Calculated properties

According to PBEsol+SOC, ordered Ge0.25Si0.75 (space group P3m1) (-0.5% uniaxial strain along [0001]) (remark: doubtful: the gap is so narrow that the bands may be inverted) has an effective mass of electrons of 0.27 m_0. According to PET-MAD-S 1.6+D3(BJ) (machine-learned potential), ordered Mg0.5Zn0.5Se (space group P3m1) (+2% biaxial strain in the (0001) plane) has an energy relative to the unstrained structure of 5.921 meV per atom and an average of the two in-plane principal stresses (tension taken as positive) of 1.905 GPa. According to PBEsol, MgBeSe2 (space group P3m1) has a calculated electronic band gap of 2.56 eV. Experimentally, unstrained CdTe (F-43m) has an electron mass of 0.11 m_e (density-of-states). According to PBEsol+D3(BJ), sphalerite-type CdTe (+3% uniaxial strain along [001], other dimensions held) has an effective mass of electrons of 0.05 m_0. At the EAM (force field) level, NiAg3 (space group P-6m2) shows an atomic volume of 15.9 A^3/atom. As measured, unstrained PbSe (Fm-3m) has a volume of 28.67 Å³/atom (298 K, diffraction). At the PBE level, rock-salt PbSe (space group Fm-3m) (-1% uniaxial strain along [001]) shows an atomic volume of 29.7 A^3/atom. At the PBEsol level, tetragonal PbTiO3 (-1% biaxial strain in the (001) plane) (remark: doubtful) shows an effective mass of electrons of 0.88 m_0. At the PBEsol level, cristobalite-type BPO4 shows an elastic tensor component C33 of 160.1 GPa, an elastic tensor component C44 of 62.08 GPa, a VRH Poisson's ratio of 0.110, a longitudinal wave velocity of the polycrystalline aggregate of 7.041 km s⁻¹, a transverse acoustic velocity v_T in polycrystalline form of 4.659 km s⁻¹ and a θ_D^el of 689.8 K.